Simulation summary

## CuKO$_2$ (Immm)
r2SCAN+U results
volume: 17.2 A^3/atom
observed: CuKO2 (Cmcm): volume 17.39 Å³/atom (diffraction)